compound; space group; system; functional; remark; result; measured
monoclinic Sr2MgAlIn2; Cm; +0.75% uniaxial strain parallel to [010]; HSEsol+SOC; -; average volume per atom 28 A^3/atom; -
tetragonal lithium thioantimonate; I-42m; -; r2SCAN+D3(BJ)-ATM; -; total (electronic + ionic) dielectric constant 6; -
trigonal ScGaAlN3; P3m1; -; hybrid DFT (HSE06); -; computed band-gap energy 2.5 eV; -
InAlGa2TeSe3; Cm; +1.6% biaxial strain in the (100) plane, other dimensions held; r2SCAN+D3(BJ); -; computed direct band gap 0.929 eV; -
seifertite (silicon dioxide); Pbcn; -; DFT (PBEsol); -; average volume per atom 8 A^3/atom; SiO2 (P3221): volume 12.56 Å³/atom (diffraction)
orthorhombic BeZn3Se2Te2; Pmm2; -; DFT (PBEsol); -; "hole conductivity effective mass (directional harmonic mean) 0.237 mₑ; VRH shear modulus G 29.32 GPa; polycrystalline Young's modulus (Hill) 75.58 GPa; ν_VRH 0.289; longitudinal sound velocity vl (polycrystalline) 4.260 km s⁻¹"; -
tetragonal Fe4TiSi3; P4/mmm; -; r2SCAN-L; -; average volume per atom 11 A^3/atom; -
cubic Ni3PdC; Pm-3m; -; rSCAN; -; average volume per atom 11 A^3/atom; -
orthorhombic W2Al2S5O3; Imm2; -; AM05; -; average volume per atom 15 A^3/atom; -
cubic ordered Hf0.25Ti0.75C; Pm-3m; -; rSCAN; -; electronic DOS in a window of about ±0.2 eV centered on the Fermi energy 0.130 states/eV per atom; -
trigonal ordered In0.375Ga0.625Se0.625S0.375; P3m1; -; HSE06+D3(BJ); -; lowest zone-centre optic mode frequency (negative when imaginary) 15.62 cm^-1; -
hexagonal V3C2Si; P63/mmc; -; DFT (r2SCAN); -; electronic DOS in a window of about ±0.4 eV centered on the Fermi energy 0.673 states/eV per atom; -
monoclinic ordered In0.25Ga0.25Al0.5Sb0.75As0.25; Cm; -; DFT (PBEsol); -; average volume per atom 29 A^3/atom; -
sodalite-type Mg4P6N12S; -; -; MACE-MPA-0 (machine-learned potential); -; lowest zone-centre optic mode frequency (negative when imaginary) 165.2 cm^-1; -
orthorhombic SrYLiSe3; Cmcm; -; hybrid DFT (HSE06); -; computed direct band gap 2.537 eV; -
orthorhombic TiMoN2; Pnnm; -; optB88-vdW; doubtful: it includes the strain energy of another functional's geometry; formation enthalpy -1.4 eV per atom; -
Ag2HPS4; P1; -; DFT (r2SCAN); -; compression modulus 28 GPa; -
LuAsO4; I41/a; -; vdW-DF2; -; formation enthalpy -2.5 eV per atom; -
triclinic MgCdHgSeTe2; P1; -; DFT (PBEsol); doubtful: it relaxed to a cell whose proportions differ from the given one's by over 8%; computed band-gap energy 0.6 eV; -
tetragonal potassium aluminate; P41212; -; DFT (PBEsol); -; average volume per atom 15 A^3/atom; KAlO2 (Pbca): volume 14.35 Å³/atom (diffraction)
monoclinic PdTeO3; P21/m; -; r2SCAN+rVV10; -; electron effective mass 0.64 mₑ; -
monoclinic Ta2W2Mo; C2/m; -; MS-B86bl; -; formation enthalpy -0.1 eV per atom; -
orthorhombic ordered Sc0.75Ga0.25N; Cmmm; -0.5% (010) biaxial strain; DFT (PBEsol); without LO-TO splitting; ω_max(Γ) 671 cm^-1; -
orthorhombic WMoRuNi; Pmm2; -; MACE-MPA-0 (machine-learned potential); -; "VRH shear modulus G 80.29 GPa; polycrystalline Young's modulus (Hill) 218.9 GPa; ν_VRH 0.363; longitudinal sound velocity vl (polycrystalline) 5.382 km s⁻¹; isotropic aggregate VS 2.493 km s⁻¹; ΘD (elastic) 345.9 K"; -